{"compound": "TlGaPAs", "space_group": "Pmm2", "system": "+2% [001] uniaxial strain, lateral dimensions fixed", "method": "DFT (PBE)", "calculated energy gap [eV]": 0.0}
{"compound": "CdI2-type SnSe₂", "method": "GW (G0W0 from PBEsol)", "calculated energy gap [eV]": 0.7, "experimental value": "band gap 1.0 eV (CdI2 type (C6), indirect)"}
{"compound": "2H-AlN", "system": "(0001) biaxial strain, ε = -2%", "method": "hybrid DFT (HSE06)", "calculated energy gap [eV]": 5.7, "experimental value": "unstrained AlN (adamantine, P63mc): band gap 6.2 eV (300 K)"}
{"compound": "Ca₂TiPbO₆", "space_group": "P4/mmm", "method": "DFT (PBE)", "calculated energy gap [eV]": 0.3}
{"compound": "GeSi2N4", "space_group": "R3m", "system": "+3% uniaxial strain along [0001]", "method": "HSE03", "calculated energy gap [eV]": 3.3}
{"compound": "cubic Cs₃AlF₆", "space_group": "Fm3̄m", "system": "uniaxial strain ε = +2% along [111]", "method": "DFT (PBE)", "calculated energy gap [eV]": 6.2}
{"compound": "rock-salt CaSe", "space_group": "Fm-3m", "method": "GW (G0W0 from PBE)", "calculated energy gap [eV]": 3.6, "experimental value": "band gap 3.85 eV"}
{"compound": "CdSeO₄", "space_group": "F4̄3m", "system": "under 1.5 GPa pressure", "method": "DFT (r2SCAN)", "calculated energy gap [eV]": 3.2}
{"compound": "Cu2ScGaO4", "space_group": "P-3m1", "method": "GW (G0W0 from PBE)", "calculated energy gap [eV]": 2.2}
{"compound": "NaYGe2O6", "space_group": "P4/mmm", "method": "GW (G0W0 from PBE)", "calculated energy gap [eV]": 3.0}
{"compound": "Mo2ReS5Se", "system": "sheet", "method": "DFT (PBE)", "calculated energy gap [eV]": 0.0}
{"compound": "CsCaI₂Br", "space_group": "Pmmm", "system": "(001) biaxial strain, ε = -2%", "method": "HSE06@PBE", "calculated energy gap [eV]": 4.9}
{"compound": "ordered VW₀.₅Mo₀.₅S₄", "space_group": "P6̄m2", "system": "uniaxial strain ε = +2% along [11̄00]", "method": "PBE+D3(BJ)", "calculated energy gap [eV]": 0.0}
{"compound": "ordered WS₀.₇₅Se₁.₂₅", "space_group": "P3m1", "system": "uniaxial strain ε = +1.5% along [0001]", "method": "DFT (LDA)", "calculated energy gap [eV]": 0.7}
{"compound": "CdTe", "space_group": "P6₄22", "method": "DFT (LDA)", "calculated energy gap [eV]": 0.2, "experimental value": "CdTe (phase not stated): band gap 1.5 eV (rounded value)"}
{"compound": "Na₂CuClBr₂", "space_group": "P3m1", "method": "GW (G0W0 from PBE)", "calculated energy gap [eV]": 2.7}
{"compound": "MoSn2", "space_group": "P6222", "method": "DFT (PBE)", "calculated energy gap [eV]": 0.2}
{"compound": "TiGeO₄", "space_group": "Cmmm", "method": "TASK", "calculated energy gap [eV]": 2.2}
{"compound": "ordered Ga₀.₅Al₀.₅As₀.₇₅Sb₀.₂₅", "space_group": "Pm", "method": "hybrid DFT (HSE06)", "calculated energy gap [eV]": 1.4}
{"compound": "ordered PbS₀.₅Se₀.₅", "space_group": "P3m1", "method": "PBEsol0", "calculated energy gap [eV]": 2.2, "experimental value": "PbS0.5Se0.5 (alloy, Fm-3m): band gap 0.33 eV (300 K)"}
{"compound": "stishovite (SiO2)", "space_group": "P42/mnm", "method": "DFT (LDA)", "calculated energy gap [eV]": 5.8, "experimental value": "optical gap 8.75 eV (single crystal, 290 K, optical absorption threshold)"}
{"compound": "SrHfSb2Te2", "space_group": "P4mm", "system": "-2.25% biaxial strain in the (100) plane", "method": "DFT (PBEsol)", "calculated energy gap [eV]": 0.0}
{"compound": "Li₂NbBiO₆", "space_group": "R3", "system": "+4.5% equibiaxial strain in (0001), other strain components zero", "method": "optB88-vdW", "calculated energy gap [eV]": 0.9}
{"compound": "Cd₄HgZnS₆", "space_group": "Cm", "method": "HSE06@PBE", "calculated energy gap [eV]": 1.7}